| Formula | Symmetry | Case | Method | Calculated band gap [eV] | measured |
|---|---|---|---|---|---|
| Ga2Se2Te | I41md, tetragonal | +0.5% uniaxial strain parallel to [001] | r2SCAN+SOC | 1.96 | - |
| InGa3P3Sb | P3m1 | at 1 GPa | DFT (PBEsol) | 0.00 | - |
| lanthanum orthoniobate | Cmc21, orthorhombic | - | HSEsol | 4.38 | LaNbO4 (monoclinic fergusonite, C2/c): band gap 4.35 eV (powder, UV-vis diffuse reflectance) |
| ZrTaRu2 | P4/mmm, tetragonal | - | HSEsol | 0.00 | - |
| Ti2W3S4Se6 | P3m1, trigonal | - | hybrid DFT (HSE06) | 0.00 | - |
| Ga5As2Sb3 | I-4m2 | - | DFT (r2SCAN) | 0.39 | - |
| MgZn5S3Se3 | P3m1, trigonal | - | GW (G0W0@r2SCAN) | 3.08 | - |
| In5N2PAs2 | R3m, rhombohedral | (0001) biaxial strain, ε_∥ = +2.4%, ε_⊥ = 0 | hybrid DFT (HSE06) | 0.00 | - |
| BaBO3 | P1, triclinic | pressure: 3 GPa | HISS | 5.78 | - |
| Ca2LaNbO6 | R3 | - | r2SCANh | 5.09 | - |
| Ga2AlN3 | P3m1 | +3% uniaxial strain along [0001] | WC | 2.08 | Ga2AlN3 (alloy, P63mc): band gap 4.09 eV (film, photoluminescence peak) |
| YOI | R-3m | - | DSH | 4.02 | - |
| copper cadmium germanium sulfide | I-42m, tetragonal | - | DFT (r2SCAN) | 0.76 | Cu2CdGeS4 (Pmn21): band gap 2.04 eV (powder, external quantum efficiency edge) |
| In3AlN4 | Cm, monoclinic | at the lattice parameters of Ga3AlN4 | DFT (PBEsol) | 0.00 | - |
| strontium scandate | Ama2, orthorhombic | +1% equibiaxial strain in (010) | DFT (r2SCAN) | 4.03 | - |
| Mg3Sc2O6 | R3m | - | hybrid DFT (HSE06) | 4.18 | - |
| Nb2PbC | P63/mmc, hexagonal | - | WC | 0.00 | - |
| RhRu | Pm-3m, cubic | at the lattice parameters of RhAl | rVV10 | 0.00 | - |
| Ag2Au4In | Cm, monoclinic | - | r2SCAN+SOC | 0.00 | - |
| Nb3V2Cr | Cmmm, orthorhombic | - | DFT (PBEsol) | 0.00 | - |
| Li2ThGeS4 | P2/m, monoclinic | - | hybrid DFT (HSE06) | 1.76 | - |
| alpha-cristobalite silicon(IV) oxide | P41212, tetragonal | (110) biaxial strain, ε_∥ = +2%, ε_⊥ = 0 | DD-r2SCANH | 10.46 | unstrained SiO2 (phase not stated): band gap 9.0 eV (indirect) |
| CsHO | Cmc21, orthorhombic | at the lattice parameters of RbHO | evGW0@r2SCAN | 6.12 | - |
| In7NP3As3 | R3m, rhombohedral | - | LAK | 0.00 | - |